monoclinic CdAgCuSiSe2Te2 (C2) by HLE16 -> electron effective mass 0.17 mₑ
tetragonal Al2GaFe3 (P4/mmm) by MACE-MPA-0 (machine-learned potential) -> C44 127.1 GPa, ν (Hill average) 0.262, aggregate compressional wave velocity V_P 5.771 km s⁻¹, polycrystalline shear wave velocity 3.277 km s⁻¹, Debye characteristic temperature from elastic data 474.1 K
monoclinic ordered Cd0.2Zn0.8Se0.2Te0.8 (Cm), applied [0001]–[1-100] shear of +3.6% by HSE06@PBE -> theoretical band gap 1.07 eV
orthorhombic ordered Al2Se2Te0.5S0.5 (Pmm2), (100) biaxial strain, ε = -3% by mBJ (remark: doubtful) -> electron effective mass 0.56 mₑ
tetragonal ordered NbW0.8Mo0.2 (P4/mmm) by DFT (PBEsol) -> lowest ω_opt(Γ) (< 0 if imaginary) 47.22 cm-1
triclinic C4H10Br2CuN10 (P-1), at a pressure of 4 GPa by r2SCAN+D3(BJ) -> cell length a 4.881 angstrom, length of lattice vector b 6.090 angstrom, cell length c 8.772 angstrom, calculated density 2.806 g/cm3, average nearest-neighbor distance 1.281 angstrom, shortest H nearest-neighbour distance 1.020 angstrom [measured: C4H10Br2CuN10 (P-1): a = 5.222, b = 6.508, c = 9.117 Å (295 K, X-ray powder diffraction, on the paper's own axes)]
rhombohedral NbBi2LiO6 (R3) by DFT (PBEsol) (remark: doubtful) -> electron effective mass 0.96 mₑ
triclinic ordered Si0.375Ge0.625O2 (P1) by vdW-DF2 -> electron effective mass 0.45 mₑ
tetragonal FeNi2Nb (P4/mmm) by SevenNet-0 (machine-learned potential) -> average volume per atom 13.3 Å^3/atom
Cd3Zn2S5 (I-4m2) by DFT (PBEsol) -> average volume per atom 22.4 Å^3/atom
trigonal FeCaTeO6 (P312), parallel spin configuration by PBEsol+SOC -> largest local magnetic moment (spin contribution) 1.678 μ_B, max. abs. orbital moment on a single atom 0.106 μ_B
Sr2CaO2I2 (C2/m) by r2SCAN-L -> theoretical band gap 3.46 eV
monoclinic ZrPbO3 (P21/m), +2.4% [010] uniaxial strain, lateral dimensions fixed by DFT (PBEsol) -> electron effective mass 0.64 mₑ
IrRu8 (I4/mmm) by GFN1-xTB (tight binding) -> average volume per atom 14.1 Å^3/atom
Zr2PdPtGe2 (Pmc21) by r2SCAN meta-GGA -> DOS within ~0.4 eV of E_F 0.244 states/eV per atom
tetragonal WO3 (P-421m), (110) biaxial strain, ε = +1% by DFT (PBEsol) -> theoretical direct gap E_g,dir 0.995 eV [measured: unstrained WO3 (P21/c): smallest direct gap = 3.5 eV (direct optical gap, photoelectrochemical)]
tetragonal PbGe7 (P-4m2) by PET-OMat-S (machine-learned potential) -> average volume per atom 26.2 Å^3/atom
tetragonal Pd2PtCo (I-4m2) by r2SCAN meta-GGA -> net magnetic moment μ 0.76 μB per atom
trigonal Sn3Hf2Te10 (P-3m1) by r2SCAN+D3(BJ) -> E_f -0.47 eV/atom
tetragonal AlTaK2O6 (P4/mmm), P4/mmm configuration, 67% heteroatomic pairs by DFT (PBEsol) -> DOS within ~0.4 eV of E_F 0.654 states/eV per atom, energy per atom referenced to the Fm-3m atomic arrangement 18.05 meV atom⁻¹
B2 InPd, (110) biaxial strain, ε = +2.4% by r2SCAN meta-GGA -> DOS within ~0.2 eV of E_F 0.331 states/eV per atom, average v_F 10.70 10⁵ m/s, E_strained − E_unstrained 9.940 meV atom⁻¹, average in-plane stress (tensile positive) 3.982 GPa
tetragonal ordered CsCaP0.5As0.5 (P4mm) by RPA@r2SCAN -> E_f -0.98 eV/atom
monoclinic PdPtGeSi (Pm), uniaxially strained by +2% along [001] by DFT (PBEsol) -> DOS within ~0.2 eV of E_F 0.270 states/eV per atom, E_strained − E_unstrained 2.743 meV atom⁻¹, uniaxial normal stress (compression negative) 2.711 GPa
rhombohedral SnSc2CdO6 (R3), uniaxially strained by +0.5% along [0001] by r2SCAN meta-GGA -> average lateral strain -0.128 %